DFT results

Task: estimate the SevenNet-0 (machine-learned potential) result for Pt3Fe (Pm-3m) (on the lattice of Ni3Fe).
Answer: isotropic aggregate V$_P$ 8.083 km s⁻¹, polycrystalline transverse sound velocity 1.374 km s⁻¹ and Debye temperature derived from elastic moduli 210.1 K

Task: estimate the PET-OMat-S (machine-learned potential) result for WNb$_3$ (No. 123) (+0.8% biaxial strain in the (100) plane).
Answer: V/N 17.7 Å3/atom

Task: estimate the PET-OMat-S (machine-learned potential) result for Mn$_2$Co$_3$Ni$_3$ (No. 25).
Answer: V/N 11.1 Å3/atom

Q: What does PBE give for CoCu$_3$Al (No. 198)?
A: The net magnetic moment μ is 0.06 μ_B/atom.

Q: What does PBE+D3(BJ) give for TaReSe$_4$ (No. 187)?
A: The ΔH$_f$ is -0.48 eV/atom.

Q: What does PBEsol give for ordered Sr$_{0.5}$Ca$_{0.5}$TiO$_3$ (No. 123)?
A: The ΔH$_f$ is -3.22 eV/atom.

Q: What does PET-OMat-S+D3(BJ) (machine-learned potential) give for ordered W$_{0.5}$Mo$_{0.5}$O$_2$ (No. 187)?
A: The V/N is 11.6 Å3/atom.

Q: What does r²SCAN give for TaWSe$_4$ (No. 187) (+1% biaxial strain in the (0001) plane)?
A: The D(E) averaged from about 0.2 eV below to about 0.2 eV above E$_F$ is 0.396 states/eV per atom.

Task: estimate the WC result for a freestanding sheet of tungsten diselenide (WSe$_2$).
Answer: CBM effective mass 0.32 mₑ

Task: estimate the PET-OMat-S (machine-learned potential) result for IrPtCu$_6$ (No. 187).
Answer: ΔH$_f$ 0.01 eV/atom

Task: estimate the rVV10 result for Sn$_5$Cd$_3$O$_8$ (No. 99).
Answer: ΔH$_f$ -1.20 eV/atom

Task: estimate the GFN1-xTB (tight binding) result for InGaAlP$_3$ (No. 21).
Answer: bulk modulus B 72 GPa

Q: What does PBE give for Ir2GeSi (P21) (+0.75% biaxial strain in the (001) plane)?
A: The V/N is 14.3 Å3/atom.

Q: What does PBE give for ordered GeS$_{0.375}$Se$_{0.25}$Te$_{0.375}$ (No. 12) (at 1.5 GPa) (remark: doubtful: the gap is so narrow that the bands may be crossed or inverted)?
A: The calculated band gap is 0.11 eV.

Task: estimate the PBE+D3(BJ) result for Pt$_3$Se$_4$Te$_2$ (No. 164) (+1.5% biaxial strain in the (0001) plane, other dimensions held).
Answer: strain energy E$_s$ 6.736 meV per atom and mean in-plane stress (negative in compression) 3.335 GPa

Task: estimate the PBE0@PBE result for ordered AlSe$_{0.125}$S$_{0.875}$ (No. 156) (at 0.5 GPa).
Answer: calculated band gap 2.66 eV

Task: estimate the HSE06@PBE result for Cs2LiSbCl6 (I4/mmm).
Answer: calculated band gap 3.78 eV

Task: estimate the PBEsol result for La2ScAlO6 (P4/mmm) (at 3 GPa).
Answer: V/N 11.7 Å3/atom

Q: What does SevenNet-l3i5 (machine-learned potential) give for ordered AlAs$_{0.5}$Sb$_{0.5}$ (No. 115) (+3% biaxial strain in the (001) plane) (remark: without LO-TO splitting)?
A: The highest-frequency Γ mode without LO–TO splitting is 312 cm-1.

Task: estimate the LDA result for TiCo$_2$Be (No. 225).
Answer: ΔH$_f$ -0.52 eV/atom

Task: estimate the PBEsol result for Ga$_2$AlBN$_4$ (No. 156) (at 8 GPa).
Answer: unit-cell parameter a 2.982 Å, lattice parameter c 9.819 Å, D$_{calc}$ 5.123 g/cm³, nearest-neighbor distance averaged over all atoms 1.761 Å, minimum distance from Al to its nearest neighbors 1.844 Å and d$_{max}$ from Al to its first coordination shell 1.845 Å

Q: What does MACE-MPA-0 (machine-learned potential) give for GeZn$_2$PSb (No. 99)?
A: The V/N is 22.5 Å3/atom.

Task: estimate the MACE-MPA-0 (machine-learned potential) result for CeNi5 (P6/mmm) (at 12 GPa, started as Cccm).
Answer: enthalpy with the P6/mmm phase taken as zero 0.000 meV per atom

Q: What does MACE-MPA-0 (machine-learned potential) give for rock-salt TiC (Fm-3m)?
A: The V/N is 10.2 Å3/atom.
As measured, it has a volume of 10.13 Å³/atom (diffraction).